At the PET-OMat-S (machine-learned potential) level, Ga3As2Sb in P3m1 shows a volume of 25.9 Å³/atom.
According to PET-MAD-S 1.6 (machine-learned potential), VTaC2 in P-6 has a volume of 10.9 Å³/atom.
According to DFT (LDA), monoclinic MnPdOSe in Cm, no. 8 has a volume of 13.7 Å³/atom.
According to DFT (PBE), monoclinic Si₂CGe in Cm, no. 8 (+2% uniaxial strain along [100]) has a volume of 15.0 Å³/atom.
At the vdW-DF-cx level, tetragonal CsPbF₃ in I4/mcm, no. 140 shows a volume of 22.5 Å³/atom. In the lab, CsPbF3 (Pm-3m) shows a volume of 21.77 Å³/atom (diffraction).
According to DFT (PBE), cubic ordered V₃Sn₀.₅Ge₀.₅ in Pm-3, no. 200 (-1.5% biaxial strain in the (001) plane) has a volume of 14.2 Å³/atom.
At the DFT (PBE) level, TlNaBa2I6 in P4/mmm shows a volume of 60.7 Å³/atom.
According to revTPSS, rhombohedral BeSnAs₂ in R3m, no. 160 has a volume of 22.3 Å³/atom.
According to DFT (PBE), rhombohedral ordered AlP₀.₅As₀.₅ in R3m, no. 160 (-0.75% uniaxial strain along [11-20]) has a volume of 22.1 Å³/atom.
At the MACE-MPA-0 (machine-learned potential) level, defect chalcopyrite HgGa₂S₄ in I-4, no. 82 (+1% biaxial strain in the (001) plane) shows a volume of 24.1 Å³/atom. In the lab, unstrained HgGa2S4 (I-4) shows a volume of 22.21 Å³/atom (diffraction).
At the RPBE level, tetragonal RuNiAl₂ in P4mm, no. 99 (+1% uniaxial strain along [001]) shows a volume of 13.2 Å³/atom.
According to GFN1-xTB (tight binding), rutile (TiO₂) (+1.2% biaxial strain in the (001) plane) has a volume of 9.4 Å³/atom. Experimentally, unstrained TiO2 (P42/mnm) has a volume of 10.41 Å³/atom (diffraction).
According to DFT (PBE), HfFe4Si2 in P42/mnm has a volume of 12.5 Å³/atom.
According to GFN1-xTB (tight binding), Ga4Al4P3As5 in Pm has a volume of 22.3 Å³/atom.
According to rev-vdW-DF2, SnGeSe2 in Pmn21 (+2.4% biaxial strain in the (010) plane) has a volume of 26.3 Å³/atom.
According to CHGNet 0.3.0 (machine-learned potential), ZrWMo4N6 in P3m1 has a volume of 10.6 Å³/atom.
According to PET-OMAD-S (machine-learned potential), GaB2N2As in P3m1 has a volume of 10.3 Å³/atom.
At the DFT (PBE) level, WC-type TaN (+1% biaxial strain in the (0001) plane) shows a volume of 11.1 Å³/atom. When unstrained TaN (P-6m2) is measured, the volume is 10.78 Å³/atom (diffraction).
According to CHGNet 0.3.0 (machine-learned potential), K3Cl2Br in P-3m1 (+1% biaxial strain in the (0001) plane) has a volume of 29.5 Å³/atom.
At the MACE-MPA-0 (machine-learned potential) level, rhombohedral Hg₂Zn₅S₆Se in R3m, no. 160 (-1.5% biaxial strain in the (0001) plane) shows a volume of 22.0 Å³/atom.
According to SevenNet-0 (machine-learned potential), TiReGe in P-62m (-1% uniaxial strain along [11-20]) has a volume of 15.0 Å³/atom.
According to DFT (LDA), TlSe-type TlInS2 in I4/mcm has a volume of 23.9 Å³/atom. As measured, TlInS2 (P63/mmc) has a volume of 23.63 Å³/atom (diffraction).
At the MACE-MPA-0 (machine-learned potential) level, monoclinic Ni₃Cu₃Sn₂ in Pm, no. 6 shows a volume of 13.6 Å³/atom.
At the DFT (PBEsol) level, monoclinic CrTiCN in Cm, no. 8 (+1.5% biaxial strain in the (001) plane) shows a volume of 9.2 Å³/atom.